Computed values

## InGaNAs in R3m
PBEsol results
D(E) averaged from about 0.2 eV below to about 0.2 eV above E$_{F}$: 0.304 states/eV per atom
average band velocity magnitude at E$_{F}$: 4.542 10⁵ m/s

## YNi$_{2}$Si$_{2}$ in I4/mmm, Sb$_{\mathrm{Si}}$ center, substituted fraction x = 1/10
PBEsol results
substitutional energy: 0.9 eV

## rock salt yttrium monoarsenide in Fm-3m, (001) face, film thickness 11.5 Å
r2SCAN results
vacuum work function: 3.9 eV

## caesium chloride (CsCl), (110) film, ≈14 Å thick, Cl → Br substitution at the outermost Cl sites
PBE0+D3(BJ)-ATM results
theoretical smallest valence-to-conduction band gap at the same k-point: 5.796 eV

## B20 NiSi in P213, (001) surface, 9.0 Å film
vdW-DF-cx results
theoretical band gap E$_{g}$: 0.0 eV
observed: bulk NiSi (Pnma): band gap 0 eV (a metal, no gap)

## SrGe2 in P-3m1, (11-20) surface, 6.2 Å film
r2SCAN results
surface energy: 0.7 J/m2

## ScIn$_{5}$N$_{6}$ in R3
r2SCAN results
unit-cell parameter a: 6.138 Å
c lattice constant: 17.04 Å

## HfTi$_{2}$VO$_{8}$ in P2/m, Li$_{\mathrm{i}}^{0}$ center, 24-atom simulation cell, with respect to the elemental phases
r2SCAN results
remark: doubtful: it includes the strain energy of another functional's geometry
ΔE$_{f}$: -2.1 eV

## lithium gallium disulfide (LiGaS$_{2}$) in Pmn2$_{1}$, (100) face, film thickness 9.5 Å
LDA results
ionization potential: 6.2 eV

## skippenite (Bi$_{2}$Se$_{2}$Te) in R-3m, sheet, 2L
PBE+D3(BJ) results
cleavage energy E$_{cl}$: 0.4 J/m2

## alpha-diiron trioxide, (0001) face, film thickness 8.8 Å
r2SCAN results
surface energy: 1.9 J/m2
observed: Fe2O3 (haematite, R-3c): mean surface energy 1.357 J/m² (surface free energy in vacuo)

## silver indium ditelluride (AgInTe$_{2}$) in R-3m, Te$_{\mathrm{In}}^{0}$ center, 28-atom simulation cell, with respect to the elemental phases
PBEsol results
ΔE$_{f}$: 0.6 eV

## TaWN$_{2}$ in P-6m2, (11-20) face, film thickness 7.2 Å
PET-MAD-S 1.6 (machine-learned potential) results
surface energy: 2.4 J/m2

## TiMo$_{3}$N$_{4}$ in P-6m2
PBEsol results
unit-cell parameter a: 2.827 Å
c lattice constant: 11.22 Å
density ρ: 8.379 g/cm3
average nearest-neighbor distance: 2.131 Å
mean interatomic distance between nitrogen and its 6 nearest neighbouring atoms: 2.152 Å

## Ag$_{2}$NiSn in Pmn2$_{1}$
vdW-DF-C09 results
remark: doubtful: it includes the strain energy of another functional's geometry
E$_{f}$: 0.1 eV/atom

## GaAl$_{2}$As$_{3}$ in C2/m, As$_{\mathrm{Al}}^{0}$ center, 30-site supercell
PBEsol results
mean outward relaxation of the nearest neighbours around the defect: 0.043 Å
maximum change in position of a host atom: 0.110 Å

## molybdenum mononitride (MoN) in P6$_{3}$/mmc, V$_{\mathrm{Mo}}^{0}$ center (site 1 of 2), 32-site supercell
LDA results
D(E) averaged from about 0.4 eV below to about 0.4 eV above E$_{F}$: 0.409 states/eV per atom

## ordered W$_{0.75}$Mo$_{0.25}$Si$_{2}$ in Immm
PET-MAD-S 1.6 (machine-learned potential) results
G$_{VRH}$: 175.2 GPa
modulus of elasticity (Hill average): 406.9 GPa

## PbSn4 in I-4m2, (100) surface, 4.7 Å film
r²SCAN+SOC results
remark: doubtful
D(E) averaged from about 0.2 eV below to about 0.2 eV above E$_{F}$: 0.390 states/eV per atom

## 2H-tungsten(IV) selenide, V$_{\mathrm{W}}^{0}$ center, 24-site supercell
PBE+D3(BJ) results
remark: doubtful: the moment doesn't fit the electron count, so bands are partly filled on this k-mesh
theoretical energy gap between occupied and unoccupied states: 0.000 eV

## Zn$_{3}$S$_{2}$Se in P3m1, Zn$_{\mathrm{i}}^{0}$ center, 36-atom simulation cell, with respect to the elemental phases
PBEsol+D3 results
remark: doubtful: it includes the strain energy of another functional's geometry
ΔE$_{f}$: 2.7 eV

## FeOCl-type titanium nitride iodide, sheet, layer count 1
PBE+D3(BJ) results
cleavage energy E$_{cl}$: 0.3 J/m2

## ordered PtSe$_{1.5}$Te$_{0.5}$ in P3m1, sheet, layer count 1
PBE+D3(BJ) results
remark: doubtful
conduction band minimum below the vacuum level: 4.9 eV

## BN, Si substituting for N in a sheet, 1 in 16
PBEsol results
unit-cell parameter a: 2.513 Å
vertical height h between the lowest and highest atoms: 1.799 Å
mean dopant-site bond length (CN = 3): 1.948 Å
relative change in area per atom: 0.656 %